DFT results

Task: estimate the PBE0@PBE result for Al$_4$SnO$_8$ (C2/m, no. 12).
Answer: computed largest gap near E$_F$ 6.136 eV and computed energy gap between occupied and unoccupied states 6.136 eV

Q: What does revPBE give for a MoIr(10$\bar{1}$0) slab (R$\bar{3}$m, no. 166) (4.7 Å film)?
A: The electronic DOS in a window of about ±0.2 eV centered on the Fermi energy is 0.901 states/eV per atom.

Task: estimate the PET-OMat-S (machine-learned potential) result for Ca$_2$Ge (Pnma, no. 62).
Answer: formation enthalpy -0.61 eV/atom

Q: What does PBE0@PBE give for a monoclinic Li$_2$CO$_3$(0 0 1) slab (8.7 Å film)?
A: The computed energy gap is 7.44 eV.
Experimentally, bulk Li2CO3 (C2/c) has an optical gap of 7.5 eV (roughly, between 7.1 and 7.6 eV by the onset's assumed shape, at 295 K, by reflection electron energy loss spectroscopy).

Task: estimate the GGA-PBEsol result for a neutral Fe vacancy in BeFeNiSi (F-43m) (32-atom cell).
Answer: mean outward relaxation of the nearest neighbours around the defect -0.058 angstrom and maximum host-atom displacement 0.072 angstrom

Task: estimate the GGA-PBE result for a freestanding sheet of ordered GeS$_{0.25}$Se$_{0.5}$Te$_{0.25}$.
Answer: electron affinity 3.37 eV

Task: estimate the PBE+D3(BJ) result for a freestanding sheet of InSe (R3m, no. 160) (3 layers).
Answer: E$_{vac}$ − E$_{VBM}$ 5.49 eV

Task: estimate the GGA-PBEsol result for Zn substituting for Pd (site 1 of 3) in Pt2Pd4Si3 (Amm2) (1 in 16).
Answer: a 3.518 angstrom, unit cell dimension b 11.23 angstrom, c 6.432 angstrom, average bond length at the dopant site (4 nearest neighbors) 2.544 angstrom and atomic volume change ΔΩ/Ω$_0$ 0.181 %

Q: What does GGA-PBEsol give for a neutral Cd interstitial in ordered Cd$_{0.5}$Hg$_{0.5}$S$_{0.5}$Te$_{0.5}$ (R3m, no. 160) (28-atom cell, from the pure elements)?
A: The energy of formation is 0.66 eV.

Task: estimate the GGA-PBE result for an ordered In$_{0.6}$Ga$_{0.4}$As(0 1 0) slab (Cm, no. 8) (8.5 Å film).
Answer: surface energy γ 0.45 J/m2

Q: What does MACE-MPA-0 (machine-learned potential) give for a CoRuGeSi(1 1 0) slab (P4mm, no. 99) (4.4 Å film)?
A: The surface energy γ is 1.17 J/m2.

Task: estimate the GGA-PBE result for a corundum-type In$_2$O$_3$(0001) slab (7.4 Å film).
Answer: E$_{vac}$ − E$_{VBM}$ 6.55 eV
When In2O3 (Ia-3) is measured, the ionisation energy is 8.15 eV.

Task: estimate the GGA-PBE result for a neutral W vacancy defect in ordered W$_{0.5}$Mo$_{0.5}$ (Cmmm, no. 65) (32-atom cell).
Answer: electronic DOS in a window of about ±0.4 eV centered on the Fermi energy 0.561 states/eV per atom

Q: What does GGA-PBEsol give for TiSi3O8 (P3m1)?
A: The average volume per atom is 18.8 A^3/atom.

Q: What does GGA-PBEsol give for Sn incorporated on the Sb sublattice (next to 1 Ga and 3 In) in Ga$_2$InAsSb$_2$ (P3m1, no. 156) (1 in 8)?
A: The substitutional energy is 0.40 eV.

Task: estimate the GGA-PBEsol result for a neutral Mo vacancy defect in MoRu$_3$ (P6$_3$/mmc, no. 194) (24-atom cell, Mo-rich) (remark: doubtful: it includes the strain energy of another functional's geometry).
Answer: energy of formation 3.76 eV